DFT results

trigonal Mg2GeO4 in P-3m1 / r2SCAN+D3(BJ)-ATM / mean electronic relative permittivity 2.974 / long-wavelength refractive index (mean over directions) 1.725 / birefringence (extraordinary less ordinary index) 0.063; vs expt.: Mg2GeO4 (Fd-3m): refractive index 1.769 (powder, at 589 nm, grain immersion in white light)
RbPbSbBr2Cl4 in C2 / HSE06 hybrid DFT / formation energy -1.23 eV per atom
AlTe in R-3m / evGW0@r2SCAN / calculated smallest direct gap 2.752 eV
trigonal B3PSb2 in P3m1 / r2SCAN meta-GGA / volume 15.9 Å³ per atom
tetragonal Be3Fe in P4/mmm / rev-vdW-DF2 (remark: not the ground state) / magnetic moment 0.00 μB per atom
orthorhombic AlWMo in Fmm2, on the lattice of TiWAl / r2SCAN meta-GGA / electron-phonon coupling constant λ 0.955 / electrons' mean free path at 300 K 2.983 nm
tetragonal Ga5ScCa4O13 in I-4 / r2SCAN meta-GGA / formation energy -2.64 eV per atom
rhombohedral Al3In2P4Sb in R3m, -1% biaxial strain in the (11-20) plane / HSE06 hybrid DFT / lowest optical phonon at the zone centre (negative if imaginary) 43.64 cm⁻¹
D022 VPt3 in I4/mmm / PET-OMat-S (machine-learned potential) / lowest optical phonon at the zone centre (negative if imaginary) 101.1 cm⁻¹
CaLaAl2Si2 in C2/m / r2SCAN meta-GGA / density of states within about 0.4 eV of the Fermi level 0.412 states/eV per atom
orthorhombic ZnNiGe in Imma / DFT (PBEsol) / bulk modulus 118 GPa
tetragonal Sr2Ca2SbBiO in I4mm, +1% uniaxial strain along [001] / r2SCAN meta-GGA / lowest optical phonon at the zone centre (negative if imaginary) 64.60 cm⁻¹
rhombohedral MoN in R3m, on the lattice of TiN / optB88-vdW / density of states within about 0.2 eV of the Fermi level 0.425 states/eV per atom / mean Fermi velocity 5.568 10⁵ m/s
cubic Fe4TiZr in F-43m / SevenNet-0 (machine-learned potential) / volume 13.8 Å³ per atom
monoclinic BiTl2Ag3O6 in C2/m, -0.8% biaxial strain in the (100) plane / PET-OMAD-S (machine-learned potential) / volume 16.7 Å³ per atom
monoclinic Ta2AlLuO8 in P2/m / TASK / hole mass (harmonic mean over directions) 2.912 m_e